Calculated properties

barium tetrafluorostannate (BaSnF₄) (space group P4/nmm) (scheme: MBD-FI, parts: layers) was studied in HSE06+TS (on r2SCAN+rVV10's structures), where its exfoliation energy in HSE06+TS equals 29.6 meV/Å². In$_2$Pd$_2$Y (space group P2$_1$/m, No. 11) was studied in r2SCAN meta-GGA, where its net magnetic moment equals 0.0 μB per atom. AlCo$_5$ (space group P$\bar{6}$2m, No. 189) was studied in r2SCAN meta-GGA, where its net magnetic moment equals 1.4 μB per atom. thallium scandium nitride (TlSc₃N₂) (space group P6₃/mmc, no. 194) was studied in r2SCAN meta-GGA, where its elongation of the equilibrium shape equals 1.32, its flatness of the equilibrium shape equals 1, its share of the equilibrium shape on its main form of face equals 32 %, its mean surface energy of the equilibrium shape equals 1.49 J/m², its formation energy of a 5 nm particle equals -1.408 eV per atom and its sphericity of the equilibrium shape equals 0.93. Li24TiNb7O32 (space group Cm) was studied in r2SCAN meta-GGA, where its volume equals 9 Å³ per atom. Within r2SCAN+D4, the ZrGa$_2$I$_6$(10$\bar{1}$1) surface (space group R$\bar{3}$, No. 148) is found to have a surface energy of 0.1 J/m². ZnCd$_2$S$_3$ (space group Cc, No. 9) was studied in HSE06 with spin-orbit coupling where it matters, averaged at 300 K, over all directions, where its mean hole mass in HSE06 equals 0.94 mₑ. Within G₀W₀@r2SCAN, Sr2As2O7 (space group C2/m) is found to have a theoretical band gap by G0W0 of 6.89 eV. the TiNi$_2$Si(0001) surface (space group P6$_3$/mmc, No. 194) was studied in r2SCAN meta-GGA (remark: on the Ti side of (0001), with the saddle 0.94 eV below the gas), where its barrier to splitting gaseous H2O in r2SCAN equals 0.00 eV. WRh$_{15}$Co$_8$S$_{32}$ (space group R$\bar{3}$m, No. 166) was studied in r2SCAN meta-GGA, where its formation energy equals -0.6 eV per atom. FeSi-type OsSi (space group P2$_1$3, No. 198) was studied in r2SCAN+rVV10, where its volume equals 13 Å³ per atom. Experiment gives it a volume of 13.22 Å³/atom (diffraction). Within the study of doping limits (r2SCAN+rVV10, against HSE06's band edges), BaSi$_2$O$_2$N$_2$ (space group Pbcn, No. 60) is found to have a n-type doping limit below the conduction-band bottom of 0.29 eV and a p-type doping limit above the valence-band top of 1.20 eV. Within HSE06 hybrid DFT, TeSeO$_4$ (space group Cc, No. 9) is found to have a theoretical least direct gap of 4.25 eV and a theoretical band gap with spin-orbit coupling of 3.99 eV. Within r2SCAN meta-GGA, the nine-layer rhombohedral RuBaO$_3$(10$\bar{1}$1) surface is found to have a surface energy of 0.8 J/m². the Ag$_4$In$_3$AsSe$_8$O$_{32}$(1 0 $\bar{1}$) surface (space group C2/m, No. 12) was studied in r2SCAN meta-GGA, where its surface energy equals 0.3 J/m². stannite Cu2ZnGeS4 (space group I-42m) was studied in r2SCANh, where its theoretical least direct gap equals 1.53 eV, its theoretical band gap with spin-orbit coupling equals 1.51 eV, its density equals 4.41 g/cm³ and its energy above competing phases equals 5 meV/atom. Experimentally, it has a band gap of 2.25 eV (stannite, 300 K, direct) and a density of 4.354 g/cm³ (stannite, 300 K, X-ray). Li$_3$Mn$_2$P$_4$O$_{14}$ (space group P1, No. 1) was studied in r2SCAN+U, where its formation energy equals -2.5 eV per atom. Within r2SCAN+U, pyrochlore Ti$_2$Lu$_2$O$_7$ (space group Fd$\bar{3}$m, No. 227) is found to have a shear modulus of 112 GPa and a Young's modulus of 286 GPa. In$_2$S$_5$ (space group P2$_1$/c, No. 14) was studied in DD-r2SCANH with spin-orbit coupling, where its excess of the least direct gap over the band gap by DD-r2SCANH equals 0.09 eV. SnHgLi$_2$Se$_4$ (space group Pc, No. 7) was studied in r2SCAN meta-GGA, where its electronic permittivity by r2SCAN equals 5.95. Within r2SCAN meta-GGA, AgY$_3$N (space group Pnma, No. 62) is found to have a shear modulus of 44 GPa and a Young's modulus of 114 GPa. KGdCO$_3$F$_2$ (space group Fddd, No. 70) was studied in r2SCAN meta-GGA, where its formation energy equals -2.9 eV per atom. the V$_3$Ti$_3$Ge$_5$(1 0 0) surface (space group C2/m, No. 12) was studied in the study of adsorption in HSE06 (starting from r2SCAN's structures), where its adsorption energy of OH by HSE06 equals -1.817 eV. Within r2SCAN meta-GGA, RbO$_6$ (space group C2/c, No. 15) is found to have a largest atomic moment of 0.54 μB, a magnetisation of 0.00 T and a lead of parallel spins over the best other order of -5 meV per magnetic atom.